PBE+D3(BJ) gives the β-Si₃N₄(0001) surface (7.3 Å thick film) a calculated band gap of 1.8 eV. Experiment gives bulk Si3N4 (amorphous) a band gap of 5.0 eV (stoichiometric).
DFT (LDA) predicts that the beta-LiAl(1 1 0) surface (space group Fd3̄m) (6.7 Å thick film) has a DOS within ~0.2 eV of EF of 0.261 states/eV per atom.
optB88-vdW predicts that a neutral Ta vacancy in TaMoTe4 (space group P-6m2) (24-atom cell, from the pure elements) (remark: doubtful: it includes the strain energy of another functional's geometry) has an E_f of 1.7 eV.
DFT (PBEsol) predicts that the (11-20) surface of InAlCO (space group P3m1) (3.4 Å film) has an ionization potential (IP) of 5.1 eV.
PET-MAD-S 1.6 (machine-learned potential) predicts that Ba2Si3Ge (space group Imm2) has a polycrystalline shear modulus in the Voigt-Reuss-Hill approximation of 23.65 GPa, a polycrystalline Young's modulus (Hill) of 60.14 GPa, a maximum zone-centre phonon frequency ω_max of the modelled cell of 400.9 cm^-1 and a ΔH_mix relative to BaGe₂ (I41/amd) and BaSi₂ (I41/amd) of 1.106 meV/atom.
PW91 gives a (110) thin film of BaTe (t ≈ 10 Å, outermost Ba atoms replaced with Ca) an ionization potential (IP) of 4.7 eV.
PET-OMAD-S (machine-learned potential) predicts that Mg₂Si (space group Fm3̄m) has a volume of 21 Å^3/atom. When Mg2Si (Fm-3m) is measured, the volume is 21.34 Å³/atom (diffraction).
RPBE predicts that a neutral potassium interstitial (Kᵢ) in KNaSb₂O₆ (space group R3) (relative to the pure elements, supercell of 30 atoms) (remark: doubtful: it includes the strain energy of another functional's geometry) has an E_f of 0.4 eV.
DFT (PBEsol) predicts that a neutral aluminum vacancy defect (Vac_Al) in In₂GaAlO₆ (space group R3) (cell size N_atoms = 40) has a calculated maximum gap around the Fermi energy of 2.110 eV and a calculated highest occupied to lowest unoccupied eigenvalue gap of 0.000 eV.
DFT (PBEsol) gives the alpha-LiBi(1 1 0) surface (9.4 Å thick film) a surface energy per unit area of 0.5 J/m².
BLYP gives the HfSiO₄(0 1 0) surface (space group Cmmm) (13.0 Å thick film) (remark: doubtful: it includes the strain energy of another functional's geometry) a surface energy per unit area of 1.0 J/m².
DFT (PBEsol) predicts that rock-salt MgSe (space group Fm-3m) has a volume of 21 Å^3/atom.
DFT (LDA) gives Tl₂Ga₂STe₃ (space group Cmcm) (remark: doubtful: it includes the strain energy of another functional's geometry) an E_form of -0.3 eV/atom.
DFT (PBE) gives a neutral tantalum vacancy defect (Vac_Ta) in Li₂TaNbO₆ (space group R3) (cell size N_atoms = 40) an average outward movement of the atoms coordinating the defect site of 0.305 Å and a maximum host-atom displacement Δr_max of 0.681 Å.
DFT (PBE) predicts that a neutral tungsten antisite on the selenium site (W_Se) in a sheet of WSe₂ (cell size N_atoms = 36) (remark: doubtful) has a total magnetic moment per cell of 2 μ_B.
DFT (PBE) gives Au (remark: doubtful) a DOS within ~0.4 eV of EF of 0.255 states/eV per atom.
DFT (PBE) gives an arsenic-on-germanium substitution (As_Ge) in zinc-blende SiGe (1 out of 16) a substitution energy of 0.6 eV.
PBE+D3(BJ) predicts that the In₂GaSb₂As(0 1 0) surface (space group Cm) (6.7 Å thick film) has an ionization potential (IP) of 4.6 eV.
MACE-MPA-0 (machine-learned potential) gives a neutral oxygen vacancy defect (Vac_O) (3-fold site) in BaPbZr₂O₆ (space group Amm2) (relative to the pure elements, supercell of 30 atoms) an E_f of 5.1 eV.
r²SCAN+D3(BJ) predicts that a chlorine-on-selenium substitution (Cl_Se) in K₂Se (space group I4/mmm) (1-in-8 doping, with +1.5% equibiaxial strain parallel to (001)) has a calculated maximum gap around the Fermi energy of 2.270 eV and a calculated highest occupied to lowest unoccupied eigenvalue gap of 0.000 eV.
PET-MAD-S 1.6 (machine-learned potential) gives S substituting for Sb (site 3 of 4) in In5AlAs2Sb4 (space group P3m1) (1 in 16) a substitution energy of -0.5 eV.
DFT (PBE) predicts that Li₂MnFeAs₂O₈ (space group Pmc2₁) (remark: not the ground state) has an E_form of -1.5 eV/atom.
DFT (PBE) gives InSc₃O₆ (space group R3) an electron effective mass m* of 0.61 m_0.
DFT (LDA) predicts that a neutral hydrogen interstitial defect (Hᵢ) in Y₂O₃ (space group R3̄c) (cell size N_atoms = 30) has a total magnetic moment per cell of 1 μ_B and a largest on-site spin moment of 0.350 μ_B.
hybrid DFT (HSE06) gives Mg5ZnO6 (space group Cmmm) a calculated minimum direct band gap of 5.721 eV.
TPSS predicts that a neutral selenium vacancy defect (Vac_Se) (site 5 of 5) in Nb₂W₂Se₅Te₃ (space group P3m1) (cell size N_atoms = 36) has a DOS within ~0.4 eV of EF of 0.404 states/eV per atom.
DFT (LDA) gives MoVS₂Te₂ (space group P6̄m2) a DOS within ~0.4 eV of EF of 0.489 states/eV per atom, a spin polarization ratio near the Fermi energy of -16.77 % and a largest on-site spin moment of 0.745 μ_B.
r²SCAN+rVV10 gives a neutral oxygen interstitial defect (Oᵢ) in rhombohedral BN (N-rich limit, 50-atom supercell) an E_f of 1.7 eV.
DFT (PBEsol) gives Ru₂TeSe₃ (space group P2₁) a transverse sound velocity vt of the polycrystalline aggregate of 3.325 km/s and an elastic Debye temperature θD of 415.9 K.
DFT (r2SCAN) gives the (100) surface of VCoB2 (space group I-4m2) (4.4 Å film) a surface energy per unit area of 3.9 J/m².
DFT (LDA) gives the MoN(112̄0) surface (space group P6₃/mmc) (5.7 Å thick film) (remark: doubtful: it includes the strain energy of another functional's geometry) a surface energy per unit area of 2.9 J/m².
vdW-DF-cx predicts that the (11-20) surface of AgCrS2 (space group R3m) (3.5 Å film) has a work function φ of 4.9 eV.